Simulation summary

We ran r2SCAN on Ba8Nb7O24 (P-3m1) and found that its formation energy is -3.18 eV per atom.
We ran r2SCAN+rVV10 on ZnIn2SnP4 (I-42m) and found that its density is 4.67 g/cm³, its energy above competing phases is 7 meV/atom and its cohesive energy is 3.38 eV/atom.
Experimentally, NdMgGa (P-62m) has a volume of 24.05 Å³/atom (diffraction). When NdMgGa (P-62m) is calculated with r2SCAN, the volume is 24.2 Å³ per atom.
We ran r2SCAN on WRu3 (P6_3/mmc) and found that its density is 14.39 g/cm³, its energy above competing phases is -3 meV/atom, its cohesive energy is 6.76 eV/atom and its states at Fermi level is 1.00 per eV per atom.